Calculated properties

[HSE06 hybrid DFT] Ruddlesden-Popper Ba2ZrO4 (I4/mmm), +2% [001] uniaxial strain: a = 4.167 angstrom, unit cell dimension c = 13.69 angstrom, theoretical density = 6.006 g/cm^3, nearest-neighbor distance averaged over all atoms = 2.271 angstrom, shortest O nearest-neighbour distance = 2.084 angstrom, longest center-to-vertex distance in the O coordination polyhedron = 2.130 angstrom [experiment: unstrained Ba2ZrO4 (I4/mmm): a = 4.205, c = 13.587 Å (diffraction)]
[rev-vdW-DF2] MnAsS4 (C2/m), magnetic configuration: parallel: maximum site-projected spin moment = 2.342 μ_B, density of states within about 0.4 eV of the Fermi energy = 0.306 states/eV per atom, spin polarisation of the electronic states near the Fermi level = -39.72 %
[GFN1-xTB (tight binding)] α-Ga2O3, +6.75% [11-20]/[1-100] shear strain: total energy per atom referenced to zero strain = 7.188 meV per atom, shearing stress = 3.289 GPa
[DFT (PBEsol)] ordered MnAl1.5Ga1.5 (P2/m): formation enthalpy = -0.13 eV atom⁻¹
[HLE17] AlAgF6 (R-3), -2% [0001] uniaxial strain: calculated energy gap = 0.00 eV
[HSE06 hybrid DFT] Sr4CaSnS6 (C2/m): lowest photon energy hν with α ≥ 10 μm⁻¹ = 3.719 eV, optical reflectivity at a wavelength of 589 nm = 17.27 %, refractive index at 589 nm = 2.422, extinction coefficient at 589 nm = 0.000, refractive index at 193 nm = 1.668, extinction coefficient at 193 nm = 1.271
[HSE06 hybrid DFT] CoGeO3 (R32): formation enthalpy = -1.62 eV atom⁻¹
[HISS] C12H4N2O2 (P-1): calculated energy gap = 1.09 eV